{"formula": "cubic pyrochlore Ta₂Pb₂O₇", "xc": "GGA-PBE", "computed smallest direct gap [eV]": 1.714}
{"formula": "Ti₂CSi", "sg": "R3̄m", "case": "(101̄0) biaxial strain, ε = -0.75%", "xc": "GGA-PBEsol", "lattice constant a [Å]": 3.030, "lattice constant c [Å]": 19.14, "density [g/cm³]": 4.473, "mean distance to the nearest neighbour [Å]": 2.238, "shortest distance from C to its first shell of neighbours [Å]": 2.092, "longest distance from C to its first shell of neighbours [Å]": 2.102}
{"formula": "Ti8CN3", "sg": "P2/m", "case": "at 3 GPa", "xc": "GFN1-xTB (tight binding)", "remark": "doubtful: it relaxed to a cell whose proportions differ from the given one's by over 8%", "volume [Å³ per atom]": 12.2}
{"formula": "PdRb₂Cl₄", "sg": "P4/mmm", "xc": "GGA-PBE", "energy of formation [eV per atom]": -1.44}
{"formula": "alpha-quartz SiO₂", "sg": "P3₂21", "xc": "PW91", "volume [Å³ per atom]": 12.7, "observed": "volume = 12.56 Å³/atom (diffraction)"}
{"formula": "ordered Sn₀.₅Ge₀.₅O", "sg": "P4mm", "xc": "rev-vdW-DF2", "volume [Å³ per atom]": 16.0}
{"formula": "ordered Zr₀.₇₅Ti₀.₂₅O₂", "sg": "Pmm2", "xc": "GGA-PBEsol", "computed smallest direct gap [eV]": 2.823}
{"formula": "AgCo", "sg": "Pm3̄m", "xc": "PET-OMat-S (machine-learned potential)", "energy relative to the Cmmm structure [meV/atom]": 57.20}
{"formula": "InAu", "sg": "P3m1", "xc": "GGA-PBE", "energy of formation [eV per atom]": -0.06, "observed": "InAu (phase not stated): formation enthalpy = -0.234 eV/atom (298.15 K)"}
{"formula": "WAs2", "sg": "C2/m", "case": "-1.5% uniaxial strain along [100]", "xc": "GGA-PBE", "lattice constant a [Å]": 9.034, "lattice constant b [Å]": 3.365, "lattice constant c [Å]": 7.755, "density [g/cm³]": 10.74, "mean distance to the nearest neighbour [Å]": 2.553, "shortest distance from As to its first shell of neighbours [Å]": 2.441, "observed": "WAs2 (C2/m): a = 9.079, b = 3.318, c = 7.692 Å (on the paper's own axes)"}
{"formula": "MoWCo₂O₈", "sg": "P2", "xc": "PET-OMat-S (machine-learned potential)", "bulk modulus [GPa]": 142}
{"formula": "Pb₃GeSSe₂Te", "case": "atomically thin sheet, uniaxially strained by +0.75% along a shortest lattice vector", "xc": "GGA-PBEsol", "mean electron mass [electron masses]": 0.14}
{"formula": "InScGaN₃", "sg": "P3m1", "xc": "GGA-PBE", "density [g/cm³]": 6.561, "mean distance to the nearest neighbour [Å]": 2.232, "lattice constant a [Å]": 3.203, "lattice constant c [Å]": 7.733, "mean distance from the Ga site to its 6 nearest neighbours [Å]": 2.198}
{"formula": "SnO₂", "sg": "P4₂/nmc", "xc": "vdW-DF-cx", "volume [Å³ per atom]": 11.7, "observed": "SnO2 (P42/mnm): volume = 11.91 Å³/atom (diffraction)"}
{"formula": "WMoS2Se2", "sg": "Pm", "case": "-1.5% biaxial strain in the (001) plane", "xc": "r²SCAN", "remark": "doubtful", "mean electron mass [electron masses]": 0.53}
{"formula": "zinc-blende ScN", "sg": "F4̄3m", "xc": "PET-OMAD-S (machine-learned potential)", "shear modulus (Hill average) [GPa]": 49.05, "Young's modulus (Hill average) [GPa]": 132.0, "elastic constant C11 [GPa]": 180.6, "elastic constant C12 [GPa]": 122.8, "elastic constant C44 [GPa]": 69.84}
{"formula": "NiLiP₂O₇", "sg": "C2", "case": "(100) biaxial strain, ε = +0.8%", "xc": "r²SCAN", "volume [Å³ per atom]": 10.1}
{"formula": "ZnAg₃", "sg": "Pm3̄m", "xc": "PET-OMAD-S (machine-learned potential)", "energy of formation [eV per atom]": -0.05}
{"formula": "CoBa₂S₂Br₂", "sg": "I4/mmm", "case": "moments aligned ferromagnetically", "xc": "r²SCAN", "remark": "doubtful: it includes the strain energy of another functional's geometry", "energy of formation [eV per atom]": -1.87}
{"formula": "Al₂GaIn₂Sb₅", "sg": "R3m", "xc": "GGA-PBE", "computed band gap [eV]": 0.00}
{"formula": "FeLaO₃", "sg": "R3̄c", "case": "at a pressure of 3 GPa", "xc": "LDA", "density of states within about 0.2 eV of the Fermi level [states/eV per atom]": 0.470, "spin polarisation near the Fermi level [%]": -64.68, "largest spin moment on one atom [μB]": 2.788, "observed": "FeLaO3 (Pnma) at ambient pressure: ordered moment = 4.6 μB (for Fe)"}
{"formula": "ordered Ge₀.₇₅Sn₀.₂₅", "sg": "P3̄m1", "xc": "HSE", "remark": "doubtful: the step to a band edge, which was taken from another method's bands, may not hold here", "computed band gap [eV]": 0.00}
{"formula": "Pb₅C₃Ge₂", "sg": "P3m1", "case": "at a pressure of 0.5 GPa", "xc": "GGA-PBEsol", "volume [Å³ per atom]": 22.4}
{"formula": "Re3Ir5", "sg": "Pmm2", "xc": "GGA-PBEsol", "volume [Å³ per atom]": 14.2}